* ZrS₂ (zirconium disulfide), 2D slab: LDA average nearest-neighbor distance 2.535 Å, thickness excluding van der Waals radii 2.888 Å, a 3.609 Å, mean distance d_avg of the 6 nearest atoms from the Zr site 2.535 Å
* O3-lithium chromium oxide: PBEsol (remark: not the ground state) a 2.913 Å, unit-cell parameter c 14.18 Å, ρ_calc 4.348 g/cc, average nearest-neighbor distance 2.023 Å; vs experimental value: a = 2.901, c = 14.431 Å (diffraction)
* ordered Si₂.₅Ge₀.₅N₄ (Cc): PET-MAD-S 1.6 (machine-learned potential) enthalpy of formation -1.12 eV/atom
* CN₂VZr₂ (I4mm): PBE (remark: doubtful) atomic volume 11.5 Å³/atom
* LaScO₃ (lanthanum scandate) (P3m1): WC atomic volume 13.6 Å³/atom; vs experimental value: LaScO3 (Pnma): volume = 13.31 Å³/atom (diffraction)
* chalcopyrite beryllium silicon nitride, +1.6% uniaxial strain along [001]: PBEsol atomic volume 8.4 Å³/atom; vs experimental value: unstrained BeSiN2 (Pna21): volume = 8.36 Å³/atom (diffraction)
* TiVO4, sheet, -0.75% uniaxial strain in its plane, at right angles to a shortest lattice vector: PBEsol workfunction 6.25 eV
* Al₂As₃GaInSb (Amm2): PBEsol enthalpy of formation -0.27 eV/atom
* AsFe₂O₅ (Imma): PBEsol ρ_calc 4.588 g/cc, average nearest-neighbor distance 1.835 Å, a 5.533 Å, b-axis lattice constant 5.534 Å, unit-cell parameter c 12.61 Å, mean distance d_avg of the 4 nearest atoms from the As site 1.705 Å
* B₂FeN₃ (R32): rev-vdW-DF2 net magnetic moment μ 0.17 Bohr magnetons per atom
* Pb₂SSeTe₂Zn₂ (P3m1): PBEsol atomic volume 31.9 Å³/atom
* ordered MoS₁.₅Se₀.₅ (P3̄m1), P-3m1 order with 20% unlike pairs: GFN1-xTB (tight binding) (remark: doubtful: it relaxed to a cell whose proportions differ from the given one's by over 8%) atomic volume 18.5 Å³/atom